Calculated properties

We ran DFT (PBEsol) on orthorhombic TaZr2TiSi4 (Pmm2) and found that its mean atomic volume is 16 Å3/atom.

As measured, unstrained CoLiF4 (P21/c) has a volume of 10.65 Å³/atom (diffraction). When monoclinic CoLiF4 (P2_1/c) (uniaxially strained by -1% along [010]) is calculated with SevenNet-l3i5 (machine-learned potential), the mean atomic volume is 11 Å3/atom.

In the lab, BiSBr (Pnma) shows a volume of 26.00 Å³/atom (diffraction). We ran PET-OMat-S+D3(BJ) (machine-learned potential) on demicheleite-(Br) (BiSBr) (Pnma) and found that its mean atomic volume is 27 Å3/atom.

We ran DFT-LDA on scheelite-type zirconium orthogermanate (remark: doubtful) and found that its mh* (harmonic average over directions) is 1.458 mₑ.

We ran SevenNet-0 (machine-learned potential) on tetragonal ordered Sc0.6In0.2Ga0.2N (I4mm) (uniaxially strained by -1% along [001]) and found that its mean atomic volume is 11 Å3/atom.

We ran SevenNet-0 (machine-learned potential) on trigonal lanthanum lutetium oxide (P3m1) ((0001)-plane biaxial strain: -0.8%) (remark: without LO-TO splitting) and found that its highest-frequency Γ mode without LO–TO splitting is 517 cm-1.

When Ag2PbGeTe4 (Ama2) is calculated with HSE06@PBE, the calculated band gap is 1.0 eV.

When triclinic Si6Ge3CSn2 (P1) ((010)-plane biaxial strain: +2%) is calculated with PET-MAD-S 1.6 (machine-learned potential), the E_strained − E_unstrained is 8.500 meV per atom and the direction-averaged in-plane stress σip (positive for tension) is 3.195 GPa.